DFT results

According to GGA-PBE, HfZr2N2 (P2/m) has a ΔH_f of -1.46 eV/atom.
At the WC level, a nanosheet of TaNbW2S8 shows a computed band-gap energy of 0.00 eV.
At the GGA-PBE level, the nickel monophosphide(0 1 0) surface (Pbca) (6.9 Å film) shows a WF of 5.25 eV.
When BN (hexagonal (h-BN), P63/mmc) is measured, the smallest direct gap is 6.4 eV (film, 300 K, photocurrent spectroscopy). According to HSE06@PBE, a nanosheet of boron nitride (Fmm2) (3 layers) has a computed E_g (direct) of 5.552 eV.
Experiment gives PbTe (Fm-3m) an ionisation energy of 4.9 eV (photoemission threshold). At the revPBE level, the rocksalt lead monotelluride(1 1 0) surface (Fm-3m) (9.3 Å film) shows an ionization potential (IP) of 4.70 eV.
According to r²SCAN, the Ni3Te2(0 1 0) surface (P2_1/m) (5.6 Å film) (remark: doubtful: it includes the strain energy of another functional's geometry) has a surface energy σ of 0.81 J/m².
At the DFT-LDA level, the (100) surface of In3P2As (I4/mmm) (3.9 Å film) (remark: doubtful) shows an electronic DOS in a window of about ±0.2 eV centered on the Fermi energy of 0.315 states/eV per atom.
At the r²SCAN level, the point defect Mn_Ir in IrPt3Si4 (Pm) (1 in 4) shows an electronic DOS in a window of about ±0.4 eV centered on the Fermi energy of 0.225 states/eV per atom, a spin polarization around the Fermi energy of -3.33 %, a net spin magnetisation per cell of 1.526 Bohr magnetons and a largest local spin magnetic moment μ_spin of 1.744 Bohr magnetons.